[r2SCAN+rVV10] KNbO3 (space group Amm2), neutral O interstitial, 30-atom cell, from the pure elements: formation energy = 1.59 eV
[HSE06] CsCl-type RbH, neutral H vacancy, 32-site supercell: calculated widest gap near the Fermi level = 2.118 eV, calculated gap between filled and empty levels = 1.071 eV, net spin moment of the cell = 1 μB, largest spin moment on one atom = 0.013 μB [experiment: undoped RbH (Fm-3m): band gap 4.91 eV (powder, optical transmission)]
[r2SCAN+SOC] TiTa2NbC4 (space group I-4m2), (100) surface, 6.6 Å film: work function = 3.39 eV
[PBEsol] ZrTa₂N (space group P4/nmm, no. 129): density of states within about 0.4 eV of the Fermi level = 0.649 states/eV per atom
[HSE06] AlNbO₄ (space group F4̄3m, no. 216), neutral Nb vacancy, 24-atom supercell, elemental reference states (remark: doubtful: it includes the strain energy of another functional's geometry): formation energy = 19.75 eV
[rev-vdW-DF2] IrAsTe (space group Pca21): hole mass (harmonic mean over directions) = 0.329 m_e
[PBEsol] Sc₂O (space group I4₁/amd, no. 141): formation energy = -2.09 eV per atom
[rev-vdW-DF2] NaCl-type ThC(001) surface, 10.6 Å thick film: work function = 3.20 eV